Simulation summary

We ran DFT (r2SCAN) on FeB-type ZrSi (under biaxial strain of -3% in the (001) plane) and found that its volume is 17 Å³ per atom. Experimentally, unstrained ZrSi (Pnma) has a volume of 17.41 Å³/atom (diffraction).
We ran MACE-MPA-0+D3(BJ) (machine-learned potential) on Cd2SSe (space group Cm, no. 8) (under biaxial strain of +1% in the (100) plane) and found that its volume is 27 Å³ per atom.
We ran DFT (PBE) on Heusler MnNi2Sb and found that its net moment is 1.0 μB per atom. Experimentally, it has a saturation moment per atom of 0.825 μB.
We ran PET-OMat-S (machine-learned potential) on TiTaNbCo9 intermetallic (space group P4mm, no. 99) and found that its shear modulus (Hill average) is 107.6 GPa, its Young's modulus (Hill average) is 275.4 GPa, its elastic constant C11 is 291.8 GPa, its elastic constant C12 is 167.5 GPa, its elastic constant C13 is 166.6 GPa and its elastic constant C33 is 291.1 GPa.
We ran MACE-MPA-0 (machine-learned potential) on Pb3ZnS4 (lead zinc sulfide) (space group R-3m, no. 166) and found that its energy of formation is -0.5 eV per atom.
When InGaN2 (indium gallium nitride) (space group P3m1, no. 156) (under biaxial strain of +3% in the (0001) plane) is calculated with GFN1-xTB (tight binding), the energy relative to the unstrained cell is 12.46 meV/atom and the mean in-plane stress, positive in tension is 4.317 GPa.
We ran DFT (PBEsol) on ZrTiSe4 (zirconium titanium selenide) (space group P-4m2, no. 115) (remark: doubtful: it includes the strain energy of another functional's geometry) and found that its energy of formation is -0.9 eV per atom.
We ran DFT (PBEsol) on HgCd2S2Se (space group P3m1, no. 156) and found that its shear modulus (Hill average) is 16.27 GPa, its Young's modulus (Hill average) is 44.62 GPa, its elastic constant C11 is 85.33 GPa, its elastic constant C12 is 46.62 GPa, its elastic constant C13 is 41.27 GPa and its elastic constant C33 is 90.67 GPa.